Simulation summary

compound & symmetry & system & theory & theoretical band gap [eV] & expt. \\
\hline
rhombohedral strontium indium oxide (Sr3In4O9) & #155 & - & HSE06 & 3.00 & - \\
hexagonal intermetallic NiCo6Pt & #187 & - & PBEsol & 0.00 & - \\
orthorhombic magnesium zinc vanadium oxide (MgZnV2O6) & #38 & spins parallel & HSE06 & 3.95 & - \\
TaRu2In & Fm-3m & - & PBEsol+DMFT & 0.00 & - \\
cubic strontium tin sulfide (SrSnS3) & #221 & - & PBEsol+SOC & 0.00 & - \\
orthorhombic lanthanum bismuth telluride (La2BiTe) & #59 & - & HSE06 & 0.00 & - \\
tetragonal intermetallic YRu4Pb6 & #121 & on the lattice of YRu4Sn6 & PBEsol & 0.00 & - \\
Cs2Mg2Zn6As3P3 & C2 & C2 order with 67% unlike pairs & WC & 0.49 & - \\
tetragonal intermetallic MgHf2Ni9 & #123 & +1.6% biaxial strain in the (001) plane & PBEsol+DMFT & 0.00 & - \\
hexagonal molybdenum indium oxide (Mo3InO9) & #183 & +2.4% uniaxial strain along [0001] & PBEsol+DMFT & 0.00 & - \\
orthorhombic zirconium niobium oxide (ZrNbO4) & #47 & - & HSEsol & 0.00 & - \\
hexagonal intermetallic Ni3Sn & #194 & +3% uniaxial strain along [11-20] & BLYP & 0.00 & unstrained Ni3Sn (P63/mmc): band gap 0 eV (metallic, no gap) \\